We ran DFT (PBEsol) on TiSiO4 (space group Cmmm) (remark: doubtful) and found that its static dielectric constant ε$_{0}$ is 103. When Ti0.5Si0.5O2 (alloy) is measured, the static permittivity is 23 (sol-gel film calcined at 600 C, 0.5 kHz to 13 MHz, approximate).
We ran PET-OMAD-S (machine-learned potential) on Y$_{4}$LaMg$_{5}$ (space group #123) (uniaxially strained by -0.5% along [100]) and found that its atomic volume is 27 Å³ per atom.
When WSSe (space group #187) (0% unlike-species pairs, P$\bar{6}$m2 ordering) is calculated with PBE+D3(BJ), the a-axis length is 3.214 Å, the length of lattice vector c is 12.46 Å, the mass density is 8.780 g/cm^3 and the mean nearest-neighbor separation is 2.473 Å.
We ran vdW-DF-C09 on Ga$_{2}$In$_{4}$YLu (space group #25) (under biaxial strain of +2% in the (001) plane) and found that its atomic volume is 23 Å³ per atom.
When Ag$_{4}$NbTiSc$_{2}$ (space group #25) is calculated with DFT (PBEsol), the formation energy per atom is 0.0 eV atom⁻¹.
When MoTaC$_{2}$ (space group #123) is calculated with optB86b-vdW, the Debye temperature from elastic constants is 624.1 K.
When PbSi$_{6}$C (space group #1) is calculated with vdW-DF-cx, the N(E) within ~0.2 eV of E$_{F}$ is 0.193 states/eV per atom.
When α-chromic oxide (under biaxial strain of -1% in the (10$\bar{1}$0) plane) is calculated with MACE-MPA-0 (machine-learned potential), the atomic volume is 10 Å³ per atom. Experiment gives unstrained Cr2O3 (R-3c) a volume of 9.66 Å³/atom (diffraction).
We ran PET-MAD-S 1.6 (machine-learned potential) on YInSc4Al2N8 (space group Cm) and found that its bulk modulus K is 147 GPa.
When delta-MoN (space group P63mc) is calculated with DFT-LDA, the N(E) within ~0.4 eV of E$_{F}$ is 0.399 states/eV per atom.
We ran HSE06 hybrid DFT on Ti$_{2}$PbSrO$_{6}$ (space group #121) and found that its calculated band gap is 3.1 eV. Experiment gives Pb0.5Sr0.5TiO3 (alloy) an optical gap of 3.55 eV (film).
When Sn$_{3}$Se$_{2}$ (space group #11) is calculated with DFT (PBEsol), the N(E) within ~0.2 eV of E$_{F}$ is 0.235 states/eV per atom.
We ran PET-OMat-S (machine-learned potential) on AlInPt (space group #216) (under biaxial strain of +2.4% in the (001) plane) and found that its strain energy per atom is 8.213 meV atom⁻¹ and its average in-plane normal stress (+ tensile, − compressive) is 2.841 GPa.
When SnHfSi$_{2}$O$_{8}$ (space group #119) is calculated with rSCAN, the calculated minimum direct band gap is 3.641 eV.
We ran DFT-LDA on CsMn2P2 (space group I4/mmm) (spins ferromagnetic) and found that its calculated band gap is 0.0 eV.
We ran DFT (PBE) on bismuth antimonide (space group #186) and found that its N(E) within ~0.2 eV of E$_{F}$ is 0.337 states/eV per atom and its mean carrier speed at the Fermi energy is 3.233 10⁵ m/s.
We ran DFT (PBEsol) on ordered AlP$_{0.5}$As$_{0.5}$ (space group #156) (uniaxially strained by -0.8% along [0001]) and found that its static dielectric constant ε$_{0}$ is 11.
We ran HSE06 hybrid DFT on a sheet of LiBiBr4 (+0.5% biaxial strain in its plane) and found that its calculated minimum direct band gap is 3.544 eV.
We ran r2SCAN meta-GGA on Al$_{2}$NP (space group #160) (uniaxially strained by +0.8% along [1$\bar{1}$00]) and found that its strain energy per atom is 0.497 meV atom⁻¹ and its applied uniaxial stress (σ > 0 for tension) is 1.360 GPa.
We ran DFT (PBE) on In3GaSb4 (space group R3m) and found that its atomic volume is 35 Å³ per atom.
We ran PET-OMat-S (machine-learned potential) on ordered Sb$_{2}$Te$_{0.5}$Se$_{0.5}$ (space group #164) (uniaxially strained by +0.75% along [0001]) and found that its atomic volume is 31 Å³ per atom.
When ordered Mg$_{0.5}$Cd$_{0.5}$SnO$_{3}$ (space group #146) is calculated with r2SCAN meta-GGA, the CBM effective mass is 0.25 mₑ.
We ran GW (G0W0 from LDA) on rubidium chloride (space group #221) (uniaxially strained by +2.4% along [110]) and found that its calculated minimum direct band gap is 7.800 eV. Experiment gives unstrained RbCl (NaCl type, Fm-3m) a band gap of 8.2 eV.
We ran DFT (PBEsol) on K$_{2}$HI (space group #123) (1 GPa) and found that its CBM effective mass is 0.48 mₑ.
We ran PBE+D3(BJ) on palladium disulfide (space group #61) and found that its first-shell Pd bond distance (max.) is 2.344 Å.
When Ir$_{3}$La$_{7}$ (space group #186) is calculated with DFT (PBE), the atomic volume is 30 Å³ per atom.
We ran DFT (PBE) on LiNiLa$_{2}$Sb$_{4}$ (space group #115) and found that its atomic volume is 25 Å³ per atom.
We ran PBE+U on SbVNbO$_{6}$ (space group #2) and found that its atomic volume is 13 Å³ per atom.
When NbTa$_{2}$C$_{3}$ (space group #71) is calculated with DFT (PBEsol), the atomic volume is 11 Å³ per atom.
When ZnCd$_{5}$S$_{3}$Se$_{3}$ (space group #156) (under biaxial strain of +1% in the (0001) plane) is calculated with PBE+D4, the atomic volume is 26 Å³ per atom.
We ran DFT (PBE) on PtCoB (space group #69) (remark: doubtful: it includes the strain energy of another functional's geometry) and found that its formation energy per atom is 0.0 eV atom⁻¹.
We ran SevenNet-l3i5 (machine-learned potential) on a sheet of InOCl (+1.2% biaxial strain in its plane) and found that its strain energy per atom is 2.460 meV atom⁻¹ and its mean in-plane 2D stress (positive = tensile) is 1.296 N/m.